First-principles data

formula; space group; system; theory; remark; formation energy per atom [eV/atom]; experiment
trirutile zinc tantalate; -; -; r²SCAN+rVV10; -; -2.83; -
B2 RhY; -; -; BEEF-vdW, with its ensemble's spread; -; -0.88; formation enthalpy -152.2 kJ/mol (powder, direct synthesis calorimetry at 1473 K)
TlPbI3; Cmcm; -; revPBE; -; -0.68; -
NiWO4; P2/c; -; PBE0; -; -1.97; formation enthalpy -1128.4 kJ/mol (298 K)
orthorhombic Cl3HgTl; No. 62; -; B3LYP; it relaxed far from the starting structure; -0.89; -
delta-yttrium sulfide; -; -; r²SCANh; -; -2.44; formation enthalpy -1180 kJ/mol (298 K)
orthorhombic samarium scandate; No. 62; -; SCAN; -; -3.85; -
C15 Ir2Sc; -; -; vdW-DF-cx; -; -0.73; formation enthalpy -198.9 kJ/mol, or -0.6872 eV/atom (powder, direct synthesis calorimetry)
monoclinic zinc tungstate; -; -; revTPSS; -; -1.88; formation enthalpy -293 kcal/mol (298 K)
yttrium iron garnet (YIG); -; -; revPBE+D3; -; -2.13; formation enthalpy -4980 kJ/mol, or -2.58 eV/atom (cubic garnet, powder, 298 K, oxide melt drop solution calorimetry)
Pd2ZrGa; Fm-3m; -; r²SCAN+D4; -; -0.75; -
monoclinic potassium lead chloride; No. 14; -; PBE; it relaxed far from the starting structure; -1.41; -
hexagonal CdMg3; No. 194; -; vdW-DF2; -; -0.05; formation enthalpy -22.6 kJ/mol for CdMg3, or -0.0586 eV/atom (298 K)
cubic sodium tungstate; No. 227; -; r²SCAN, corrected for spin-orbit coupling; -; -2.33; formation enthalpy -370.2 kcal/mol (298 K)
ScAu; Pm-3m; on the r2SCAN structure; RPA; -; -0.79; formation enthalpy -152 kJ/mol, or -0.789 eV/atom
B2 AuY; No. 221; -; HSE06, corrected for spin-orbit coupling; -; -0.90; -